DFT results

## PtSSe (space group P-3m1), free-standing 2D crystal, 2-layer
revPBE results
IP: 4.59 eV

## ordered AlP0.6As0.4(100) (space group Imm2), 3.9-Å-thick slab
DFT (r2SCAN) results
IP: 6.14 eV

## ordered Sn0.25Ge0.75S0.375Se0.625 (space group Pm), free-standing 2D crystal, 1L nanosheet
DFT (LDA) results
IP: 4.67 eV

## wurtzite GaN (space group P63mc), (10-10) surface, 8.4 Å film
RPBE+D3 results
IP: 5.48 eV
experiment: GaN (P63mc): ionisation energy 7.5 eV (p-type; sum of electron affinity and band gap)

## rhombohedral CsGeCl3 (space group R3m), (11-20) surface, 7.7 Å film
DFT-PBE results
IP: 5.96 eV

## WSe2, Mo substitutional on W in a sheet, substituted fraction x = 1/12
hybrid DFT (HSE06) results
IP: 5.53 eV

## 3R-MoSe2, free-standing 2D crystal, 3-layer
HSE06@PBE results
remark: doubtful
IP: 5.13 eV

## CdHg2Zn3Se6(010) (space group Cm), 12.7-Å-thick slab
PBEsol+D3 results
IP: 5.61 eV

## CdGeAs2, film with its surfaces parallel to the (110) planes, ca. 8 Å thick, in the ordered crystal's own setting, outermost As sites occupied by P
DFT (r2SCAN) results
IP: 5.33 eV

## t-ZrO2(100), 9.0-Å-thick slab
DFT-PBE results
IP: 4.90 eV

## zinc-blende ZnS(110) (space group F-43m), 15.2-Å-thick slab
hybrid DFT (HSE06) results
IP: 6.75 eV
experiment: ionisation energy 7.5 eV ((110) face, photoemission)

## LiI, film with its surfaces parallel to the (110) planes, ca. 11 Å thick
HSE06@PBE results
IP: 6.41 eV

## ordered Si0.5Ge0.5(001) (space group C2/m), H-terminated 20.1 Å slab
HSE06@PBE results
IP: 4.93 eV

## half-Heusler TiNiSi(110), 7.8-Å-thick slab
DFT-PBEsol results
IP: 4.14 eV

## InScO3(11-20) (space group P3m1), 11.8-Å-thick slab
hybrid DFT (HSE06) results
IP: 6.09 eV

## MgGeO3(001) (space group C2/m), 5.7-Å-thick slab
DFT (r2SCAN) results
IP: 6.92 eV

## B1 MgSe(001), 13.6-Å-thick slab
DFT-PBEsol results
IP: 5.31 eV

## SnGeSb2Te5(010) (space group Cm), 12.4-Å-thick slab
hybrid DFT (HSE06) results
IP: 4.81 eV

## ordered Mg0.5Cd0.5S0.5Se0.5(11-20) (space group P3m1), 8.3-Å-thick slab
DFT-PBEsol results
IP: 6.27 eV

## SiO2(010) (space group Pna21), 14.2-Å-thick slab
DFT-PBEsol results
IP: 8.10 eV
experiment: SiO2 (amorphous): ionisation energy 9.4 eV

## LaBa2TaO6(010) (space group C2/m), 9.1-Å-thick slab
PW91 results
IP: 4.84 eV

## W2CrMoO12 (space group Cm), free-standing 2D crystal, 2-layer
vdW-DF-C09 results
remark: doubtful
IP: 7.12 eV

## In2NP (space group P3m1), (11-20) surface, 7.8 Å film
HSE03 results
IP: 5.54 eV

## t-HfO2(100), 3.6-Å-thick slab
revPBE results
IP: 6.16 eV

## PNbS4 (space group I-4), (100) surface, 5.6 Å film
DFT-PBEsol results
remark: doubtful: the cells may differ in a second way, such as a distortion that only some of them made, so their differences needn't come from the stated change
IP: 6.07 eV

## Rb2PdC2 (space group P-3m1), (11-20) surface, 5.3 Å film
revPBE results
IP: 1.37 eV

## In2AlAs3(100) (space group I-4m2), 8.4-Å-thick slab
DFT-PBEsol results
IP: 5.02 eV

## TiPtSe2Te2, free-standing 2D crystal
DFT (r2SCAN) results
remark: doubtful
IP: 4.97 eV

## Ta2O5 (space group Cmmm), (010) surface, 6.6 Å film
WC results
IP: 5.68 eV

## Hf2TiS3Se3 (space group Cm), free-standing 2D crystal, 1L nanosheet
rev-vdW-DF2 results
IP: 5.75 eV

## ordered Sc0.8In0.2N(110) (space group I4/mmm), 6.8-Å-thick slab
DFT-PBE results
IP: 3.82 eV

## YNbO4(001) (space group P2/c), 7.9-Å-thick slab
DFT-PBEsol results
IP: 7.21 eV